Ag2CdSiS4 (Pmn21) / SCAN+rVV10 / calculated largest eigenvalue gap in the neighborhood of the Fermi level 1.408 eV / calculated energy gap between occupied and unoccupied states 1.408 eV; vs expt.: band gap = 2.56 eV (powder, diffuse reflectance)
ordered CdS0.25Se0.5Te0.25 (R3m), neutral interstitial fluorine (F_i), 48-atom simulation cell / r2SCAN+D3(BJ) / calculated largest eigenvalue gap in the neighborhood of the Fermi level 0.662 eV / calculated energy gap between occupied and unoccupied states 0.000 eV
KAgCO3 (Ibca), silicon dopant on a carbon site (Si_C), substitution level 1/4 / PBEsol / calculated largest eigenvalue gap in the neighborhood of the Fermi level 2.110 eV / calculated energy gap between occupied and unoccupied states 2.110 eV
Cs2AgVS4 (Fddd), tin dopant on a vanadium site (Sn_V), substitution level 1/4 / HSE06 / calculated largest eigenvalue gap in the neighborhood of the Fermi level 2.126 eV / calculated energy gap between occupied and unoccupied states 0.078 eV / largest atomic spin magnetic moment 0.147 μ_B
Y2C3N6 (C2/m) / HSE06 / calculated largest eigenvalue gap in the neighborhood of the Fermi level 3.572 eV / calculated energy gap between occupied and unoccupied states 3.572 eV
PNO (Cc) / GW (G₀W₀@r2SCAN) / calculated largest eigenvalue gap in the neighborhood of the Fermi level 7.631 eV / calculated energy gap between occupied and unoccupied states 7.631 eV
beta-BiTaO4, palladium dopant on a tantalum site (Pd_Ta) (site 1 of 2), substitution level 1/4 / SCAN+rVV10 / calculated largest eigenvalue gap in the neighborhood of the Fermi level 1.155 eV / calculated energy gap between occupied and unoccupied states 0.193 eV; vs expt.: undoped BiTaO4 (P-1): band gap = 2.77 eV (powder, UV-visible diffuse reflectance)
Cd2HgZnSe4 (Amm2), Al substituting for Cd, 1 in 8 / HSE06 / calculated largest eigenvalue gap in the neighborhood of the Fermi level 0.986 eV / calculated energy gap between occupied and unoccupied states 0.000 eV
NpAl3 (Pm-3m), lanthanum dopant on a neptunium site (La_Np), substitution level 1/8 / HSE06 (remark: doubtful) / calculated largest eigenvalue gap in the neighborhood of the Fermi level 0.740 eV / calculated energy gap between occupied and unoccupied states 0.740 eV
YTl2GaI6 (R3) / HSE06 / calculated largest eigenvalue gap in the neighborhood of the Fermi level 3.315 eV / calculated energy gap between occupied and unoccupied states 3.315 eV
SrMg2CrN4 (Pmn2_1) / GW (G₀W₀@r2SCAN) / calculated largest eigenvalue gap in the neighborhood of the Fermi level 3.270 eV / calculated energy gap between occupied and unoccupied states 3.270 eV
InAl5P2As4 (P3m1), neutral aluminum-on-indium antisite defect (Al_In), 48-atom simulation cell / HSE06 / calculated largest eigenvalue gap in the neighborhood of the Fermi level 1.583 eV / calculated energy gap between occupied and unoccupied states 1.583 eV